Calculations on hexagonal LuTe (lutetium monotelluride) (P-6m2) with optB88-vdW yield a formation enthalpy of -1.12 eV per atom. With HSE, we obtain for pyrite-type zinc peroxide a threshold energy for strong absorption (10 per micrometer) of 4.788 eV, a spectral reflectance at 589 nm of 8.919 %, an optical constant n at 589 nm of 1.852, an extinction coefficient κ (λ = 589 nm) of 0.000, an optical constant n at 193 nm of 2.015 and an extinction coefficient κ (λ = 193 nm) of 0.242. Calculations on monoclinic ZrSnSe2Te2 (P2/m) with optB88-vdW yield a DOS within ~0.2 eV of EF of 0.451 states/eV per atom. Calculations on ZnPtF6 (R-3) with HSE yield a cell volume per atom of 13.0 Å³/atom. When it is measured, the volume is 12.37 Å³/atom (diffraction). With DFT-LDA, we obtain for tetragonal RbAuF4 (rubidium tetrafluoroaurate) (P4/mmm) (2.5 GPa) a DOS within ~0.2 eV of EF of 0.155 states/eV per atom. Calculations on cubic Sn (tin) (Pm-3n) with MACE-MPA-0 (machine-learned potential) yield a cell volume per atom of 28.1 Å³/atom. Experiment gives Sn (I41/amd) a volume of 27.05 Å³/atom (diffraction). With PET-OMat-S (machine-learned potential), we obtain for V5Ru4Co (P4/mmm) (-2.25% biaxial strain in the (001) plane, other dimensions held) an E_strain of 21.26 meV atom⁻¹ and a ⟨σ∥⟩ (tension positive) of -12.09 GPa. With r²SCAN, we obtain for tetragonal CaScAl6 (P4/mmm) (+3% (001) biaxial strain) a DOS within ~0.2 eV of EF of 0.340 states/eV per atom, an E_strain of 17.48 meV atom⁻¹ and a ⟨σ∥⟩ (tension positive) of 4.799 GPa. Calculations on cubic Au2CuSn (Fm-3m) (2 GPa) with r²SCAN yield a lattice constant a of 6.533 angstrom, a ρ of 13.73 g/cc, an average nearest-neighbor distance ⟨dNN⟩ of 2.829 angstrom, a smallest first-neighbour distance of copper of 2.829 angstrom, a maximum first-shell bond length around copper of 2.829 angstrom and a volumetric change of -1.772 %. Calculations on orthorhombic LuTaO4 (lutetium tantalate) (Cmc21) (under uniaxial strain of +3% in the [001] direction) with r²SCAN yield a CBM effective mass of 1.55 m_e. Calculations on monoclinic Y4GeSe3 (P2/c) with GGA-PBEsol yield a computed electronic band gap of 0.00 eV. With PET-OMat-S (machine-learned potential), we obtain for UTcC2 (Pnma) a cell volume per atom of 12.2 Å³/atom.